InGaAsSb (space group P3m1), [0001], [1-100] shear strain component = +1.5%
functional: LDA
energy relative to the unstrained cell: 0.467 meV/atom
shear stress: 0.361 GPa

ordered Ta0.25Nb0.75P (space group R-3m)
functional: MACE-MPA-0 (machine-learned potential)
lowest optical phonon at the zone centre (negative if imaginary): 61.14 cm⁻¹

ordered W0.5Mo0.5O3 (space group P2_1/m), ε_biax = +3% in the (001) plane, all other strains zero
functional: PET-MAD-S 1.6 (machine-learned potential)
energy relative to the unstrained cell: 27.15 meV/atom
mean in-plane stress, positive in tension: 9.841 GPa

YLuSbBi (space group R3m)
functional: WC
density of states within about 0.2 eV of the Fermi level: 0.157 states/eV per atom
mean Fermi velocity: 7.045 10⁵ m/s

InI3, nanosheet
functional: GGA-PBE
electron affinity: 4.57 eV

FeCo2NiB4 (space group Pm), uniaxially strained by +2% along [010], zero transverse strain
functional: GGA-PBEsol
calculated band gap: 0.00 eV

Pb4SSeTe2 (space group C2)
functional: GFN1-xTB (tight binding)
highest zone-centre vibration of the computed cell: 257.1 cm⁻¹
energy relative to the Pmm2 order: 9.315 meV/atom

Mg4ZrSnO8 (space group F-43m)
functional: rigid-ion Morse (force field)
bulk modulus: 148 GPa

Co2Ni3Si10 (space group R-3m)
functional: SevenNet-l3i5 (machine-learned potential)
bulk modulus: 166 GPa

theta-Al2O3 (space group C2/m), +1.12% shear strain between [001] and [010]
functional: GGA-PBE
energy relative to the unstrained cell: 0.247 meV/atom
shear stress: 0.725 GPa

TiO2 (space group P3_121)
functional: GGA-PBE
lattice constant a: 5.756 Å
lattice constant c: 6.326 Å
density: 2.192 g/cm³
mean distance to the nearest neighbour: 1.822 Å
shortest distance from Ti to another atom: 1.822 Å
measured: TiO2 (rutile, P42/mnm): density = 4.26 g/cm³ (specific gravity)

ZrSnGe2O8 (space group P2/m)
functional: GGA-PBEsol
density: 6.099 g/cm³
mean distance to the nearest neighbour: 1.935 Å
lattice constant a: 4.637 Å
lattice constant b: 3.061 Å
lattice constant c: 9.271 Å
β of the conventional cell: 91.08 °

Hg6S2Se3Te (space group P3m1)
functional: Stillinger-Weber (force field)
remark: without LO-TO splitting
highest zone-center phonon: 334 cm-1

ordered Sn0.5Si0.5O2 (space group Cmmm), [001], [010] shear strain component = +2.25%
functional: GGA-PBEsol
static dielectric constant: 12.9

W2SbP2 (space group P6_3/mmc)
functional: rev-vdW-DF2
volume: 16.8 Å³/atom

Sc2AlIn3N6 (space group P1)
functional: LDA
calculated smallest direct gap: 1.650 eV

Cd2ZrTiO6 (space group P4/mmm)
functional: MACE-MPA-0 (machine-learned potential)
formation energy: -2.22 eV/atom

ordered Nb0.25Ta0.75Si (space group Pmm2)
functional: LDA
volume: 15.3 Å³/atom

SiO2 (space group Fddd), +0.5% biaxial strain in the (001) plane
functional: BKS (force field)
energy relative to the unstrained cell: 0.299 meV/atom
mean in-plane stress, positive in tension: 0.701 GPa

CsGeI3 (space group P4/mbm)
functional: r²SCAN
remark: doubtful: differences from other cells or methods may come from unequal k-meshes, smearings or other settings
lattice constant a: 8.395 Å
lattice constant c: 5.982 Å
density: 4.618 g/cm³
mean distance to the nearest neighbour: 3.207 Å

Ni3Sn4 (space group C2/m), -0.8% (010) biaxial strain
functional: GGA-PBEsol
density of states within about 0.2 eV of the Fermi level: 0.404 states/eV per atom
energy relative to the unstrained cell: 1.470 meV/atom
mean in-plane stress, positive in tension: -1.614 GPa

Y3Sc3FeSb2 (space group Amm2), ε_[010] = +2%, uniaxial
functional: r²SCAN
volume: 24.7 Å³/atom

MgI2 (space group P63/mmc)
functional: PBEsol+D3(BJ)
volume: 38.4 Å³/atom
measured: MgI2 (P-3m1): volume = 34.18 Å³/atom (150 K, diffraction)

Y2Bi2Se3Te3 (space group Cm), -3% (100) biaxial strain
functional: PBE0@PBE
calculated band gap: 2.15 eV

Cr2Ag5O6 (space group P-31m)
functional: r²SCAN
largest spin moment on one atom: 2.680 μB

KBiHf2O6 (space group P4/mmm)
functional: GGA-PBE
bulk modulus: 162 GPa

Pd2Au (space group Cmcm), at 2 GPa
functional: GGA-PBEsol
longest distance from Au to its first shell of neighbours: 2.812 Å
change in volume: -0.997 %

Cu3In2GaSe6 (space group P-4m2), +0.5% biaxial strain in the (001) plane
functional: GGA-PBEsol
strain normal to the (001) plane: -0.651 %

rock-salt SrS (space group Fm-3m)
functional: HSE06
calculated smallest direct gap: 4.013 eV
measured: smallest direct gap = 4.83 eV (NaCl structure, 2 K, at X)

CsCl-type FeAl, -1% (001) biaxial strain
functional: GGA-PBE
density of states within about 0.2 eV of the Fermi level: 1.106 states/eV per atom
mean Fermi velocity: 3.044 10⁵ m/s
spin polarisation near the Fermi level: -77.02 %
largest spin moment on one atom: 0.741 μB
energy relative to the unstrained cell: 1.833 meV/atom
mean in-plane stress, positive in tension: -2.391 GPa
measured: unstrained FeAl (Pm-3m): ordered moment = 0 μB (for Fe)

MgCdZn2O4 (space group P3m1), +2.25% (0001) biaxial strain
functional: r²SCAN
strain normal to the (0001) plane: -2.310 %

In2Ga8As5Sb5 (space group Cm), +1% biaxial strain in the (001) plane
functional: GGA-PBE
remark: doubtful: the gap is so narrow that the bands may be crossed or inverted
calculated smallest direct gap: 0.052 eV